Calculated properties

r²SCAN predicts that Rb2MoO3(SeO3) (R3m) has a formation energy from the elements of -1.76 eV per atom.
GGA-PBEsol gives tetragonal LaRuGe3 (I4mm) a formation energy from the elements of -0.67 eV per atom.
r2SCAN+rVV10 predicts that C15 CaIr2 has a formation energy from the elements of -0.49 eV per atom.
HSE gives La3GaO6 (Cmc21) a formation energy from the elements of -3.19 eV per atom.
r2SCAN+D4 gives monoclinic diamminecadmium chloride (Cd(NH3)2Cl2) (C2/m) a formation energy from the elements of -0.73 eV per atom. As measured, Cd(NH3)2Cl2 (Cmmm) has a formation enthalpy of -152 kcal/mol (298 K).
r²SCAN gives tetragonal LiBe2BS4 (I-42m) a formation energy from the elements of -1.05 eV per atom.
r2SCAN+rVV10 predicts that triclinic Ga4P4Se3S13 (P1) has a formation energy from the elements of -0.49 eV per atom.
r2SCAN+rVV10 gives cubic K2LiScH6 (Fm-3m) a formation energy from the elements of -0.41 eV per atom.
r2SCAN+rVV10 predicts that K2HgF4 (I4/mmm) has a formation energy from the elements of -2.38 eV per atom.
r2SCAN+rVV10 predicts that CsLi2Cl3 (I4/mmm) has a formation energy from the elements of -2.19 eV per atom.
GGA-PBE gives tetragonal LaAuBi2 (P4/nmm) a formation energy from the elements of -0.66 eV per atom.
GGA-PBEsol predicts that Ca2BeGe2O7 (P-421m) has a formation energy from the elements of -2.46 eV per atom.
HSE predicts that beta-Li2TiO3 (C2/c) has a formation energy from the elements of -2.75 eV per atom. As measured, it has a formation enthalpy of -1671 kJ/mol, or -2.886 eV/atom (298.15 K, National Bureau of Standards selected value).
r²SCAN gives hexagonal KBN (P-6) a formation energy from the elements of -0.87 eV per atom.
r²SCAN predicts that cubic K2LiBF6 (Fm-3m) has a formation energy from the elements of -2.85 eV per atom.
r2SCAN+rVV10 gives orthorhombic Li10AuN3 (Pmmm) a formation energy from the elements of -0.42 eV per atom.
GGA-PBEsol gives RuOsAu3Al3 (P4mm) a formation energy from the elements of -0.41 eV per atom.
r2SCAN+D4 gives LiGaCl4 (P21/c) a formation energy from the elements of -1.65 eV per atom.
r²SCAN predicts that monoclinic NaUTeO6 (C2/m) has a formation energy from the elements of -2.16 eV per atom.
r2SCAN+rVV10 gives Y2SI2 (R-3m) a formation energy from the elements of -1.87 eV per atom.
r2SCAN+rVV10 predicts that tetragonal HfTaPb5Te (P4/nmm) has a formation energy from the elements of -0.17 eV per atom.
r²SCAN gives Y3BCF (P-3m1) a formation energy from the elements of -1.32 eV per atom.
r²SCAN gives anti-CdI2-type tantalum hemicarbide a formation energy from the elements of -0.70 eV per atom. Experiment gives it a formation enthalpy of -210 kJ/mol (298.15 K).
r²SCAN predicts that orthorhombic La2Ni3 (Cmce) has a formation energy from the elements of -0.27 eV per atom.